First-principles data

GGA-PBEsol predicts that Mg3Y6AlIn2 (Immm) has a volume per atom of 25.1 A^3/atom.

GGA-PBEsol predicts that NiAgSb2 (P-3m1) has a volume per atom of 20.0 A^3/atom.

GGA-PBEsol gives anatase titanium dioxide (I4_1/amd) a volume per atom of 11.3 A^3/atom. Experimentally, it has a volume of 11.35 Å³/atom (298 K, diffraction).

TM gives IrRu5CrTi (Amm2) a volume per atom of 13.6 A^3/atom.

r²SCAN gives SnCdSSe (P-6m2) a volume per atom of 24.1 A^3/atom.

rMS-RPBEl gives RhCdTlF6 (P312) a volume per atom of 19.8 A^3/atom.

r2SCAN+rVV10 gives InAuZr (P6_3/mmc) a volume per atom of 20.2 A^3/atom.

PET-OMAD-S (machine-learned potential) gives ScTaO4 (scandium tantalate) (I-4m2) (ε_[001] = -1.5%, uniaxial) a volume per atom of 13.0 A^3/atom.

HISS+SOC gives chalcopyrite CuGaS2 (I-42d) (-2% uniaxial strain along [110]) a volume per atom of 18.5 A^3/atom. Experimentally, unstrained CuGaS2 (I-42d) has a volume of 18.72 Å³/atom (diffraction).

LDA predicts that PbSrSO6 (P312) has a volume per atom of 12.9 A^3/atom.

HSE gives Tl2HSBr (P4mm) a volume per atom of 27.9 A^3/atom.

HSEsol+SOC gives Ga3InP3Sb (P3m1) ((11-20) biaxial strain, ε = -1.6%) a volume per atom of 22.6 A^3/atom.